Calculated properties

| compound | space group | case | method | remark | result | lab value |
|---|---|---|---|---|---|---|
| P4S5 | P21 | - | r2SCAN+D3(BJ) | - | volume 23.7 A^3/atom | P4S5 (P21/m): volume = 23.20 Å³/atom (diffraction) |
| Ta$_{3}$WSi$_{2}$ | Fmm2 | - | r2SCAN+SOC | - | formation energy per atom -0.49 eV per atom | - |
| Zn$_{6}$Se$_{5}$S | P31m | - | MS2 | - | m$_{e}$* 0.13 m₀ | - |
| Mg$_{2}$ZnO$_{3}$ | Cmcm | - | DFT-PBEsol | - | volume 11.1 A^3/atom | - |
| Na$_{2}$LiInCl$_{6}$ | R3 | - | TASK | - | m$_{e}$* 2.22 m₀ | - |
| Zr3Pb | P63/mmc | on the lattice of Zr3Ga | DFT-r2SCAN | - | density of states within about 0.2 eV of the Fermi energy 0.736 states/eV per atom | - |
| Sc$_{2}$AuIn | P4/mmm | under an applied pressure of 2 GPa | PET-OMat-S (machine-learned potential) | - | lowest optical phonon frequency at Γ (imaginary shown as negative) 71.01 cm^-1 | - |
| InTaO$_{4}$ | Cmmm | - | DFT-HSE06 | - | computed lowest direct bandgap 4.131 eV | - |
| Zr3W | Pm-3n | - | TM | - | volume 20.4 A^3/atom | - |
| BaZrO$_{3}$ | Cmmm | - | DFT-PBEsol | without LO-TO splitting | highest Γ-point phonon frequency 675 cm^-1 | BaZrO3 (cubic perovskite, Pm-3m): highest zone-centre phonon = 520 cm⁻¹ (ceramic, IR spectroscopy) |
| Mg$_{3}$CuAl$_{3}$Si$_{2}$ | P$\bar{6}$2m | - | DFT-HSE06 | - | computed band gap E$_{g}$ 0.00 eV | - |
| Mg$_{5}$S$_{4}$Te | R3m | - | r2SCAN+D3(BJ)-ATM | - | direction-averaged hole mass m$_{h}$ (harmonic mean) 0.477 m₀ | - |
| NaRhSSe | R3m | - | DFT (LDA) | - | formation energy per atom -0.78 eV per atom | - |
| Ga$_{2}$PSb | R3m | constrained to the In$_{2}$PSb lattice | PET-OMAD-S+D3(BJ) (machine-learned potential) | - | lowest optical phonon frequency at Γ (imaginary shown as negative) 42.45 cm^-1 | - |
| half-Heusler ZrNiGe | F-43m | - | MS2 | - | m$_{e}$* 0.67 m₀ | - |
| YNi$_{2}$Zn | P6$_{3}$/mmc | - | DFT-r2SCAN | - | formation energy per atom -0.39 eV per atom | - |
| In$_{4}$GaP$_{5}$ | I$\bar{4}$ | under uniaxial strain of -4.5% in the [100] direction | DFT-HSE06 | - | unit-cell parameter c 5.918 Å; density ρ 4.704 g/cc; mean distance to the closest neighbouring atom 2.451 Å; distance from gallium to the closest atom in its first coordination shell 2.367 Å; maximum first-shell bond length around gallium 2.378 Å; mean strain normal to the load axis 1.513 % | - |
| K$_{2}$SrI$_{4}$ | C2/m | - | DFT-PBEsol | - | total (electronic + ionic) dielectric constant 6.5 | - |
| TeP2O6F2 | P-3 | +0.5% biaxial strain in the (0001) plane | r2SCAN+D3(BJ) | - | strain energy per atom 0.107 meV atom⁻¹; avg. in-plane stress (+ = tension) 0.240 GPa | - |
| InAl2P3 | Imm2 | - | DFT-r2SCAN | without LO-TO splitting | highest Γ-point phonon frequency 443 cm^-1 | - |
| BaGaPO | P3m1 | - | TM | - | formation energy per atom -1.57 eV per atom | - |
| Cs$_{2}$CdTe$_{2}$ | Ibam | - | DFT-PBEsol | - | lowest optical phonon frequency at Γ (imaginary shown as negative) 37.66 cm^-1; average high-frequency dielectric constant 4.868; directionally averaged long-wavelength refractive index 2.206 | - |
| L12 CrNi$_{3}$ | - | - | DFT-PBEsol | - | lowest optical phonon frequency at Γ (imaginary shown as negative) 218.9 cm^-1 | - |
| Ba4PI2Br3 | Cm | - | DFT (LDA) | doubtful: it includes the strain energy of another functional's geometry | enthalpy of mixing ΔH$_{mix}$ from the C2/m end members Ba$_{4}$PI$_{5}$ and Ba$_{4}$PBr$_{5}$ 10.35 meV atom⁻¹ | - |
| Y$_{4}$InZn | P4/mmm | - | rSCAN | doubtful: it includes the strain energy of another functional's geometry | formation energy per atom -0.33 eV per atom | - |
| AuCa₂N | R3m, rhombohedral | - | DFT-PBEsol | without LO-TO splitting | highest Γ-point phonon frequency 404 cm^-1 | - |
| Ir$_{2}$Ni | Immm | - | DFT (LDA) | - | density of states within about 0.2 eV of the Fermi energy 1.044 states/eV per atom; ⟨v$_{F}$⟩ 3.848 10⁵ m/s | - |
| Cu$_{2}$In$_{2}$Sb | P$\bar{3}$m1 | - | DFT-PBEsol | - | lowest optical phonon frequency at Γ (imaginary shown as negative) 76.98 cm^-1 | - |
| BaZnO$_{2}$ | Cmcm | under an applied pressure of 8 GPa | rigid-ion Morse (force field) | without LO-TO splitting | highest Γ-point phonon frequency 822 cm^-1 | - |
| AlAs | P42/mnm | -3.6% uniaxial strain along [110] | DFT-PBEsol | without LO-TO splitting | highest Γ-point phonon frequency 379 cm^-1 | unstrained AlAs (zinc blende, F-43m): highest zone-centre phonon = 363 cm⁻¹ (Raman) |
| Sb$_{4}$Se$_{3}$ | R$\bar{3}$m | under uniaxial strain of -1% in the [1$\bar{1}$00] direction | rVV10 | without LO-TO splitting | highest Γ-point phonon frequency 183 cm^-1 | - |
| HfZrTiTe$_{6}$ | P3m1 | - | DFT-r2SCAN | - | density of states within about 0.2 eV of the Fermi energy 0.312 states/eV per atom | - |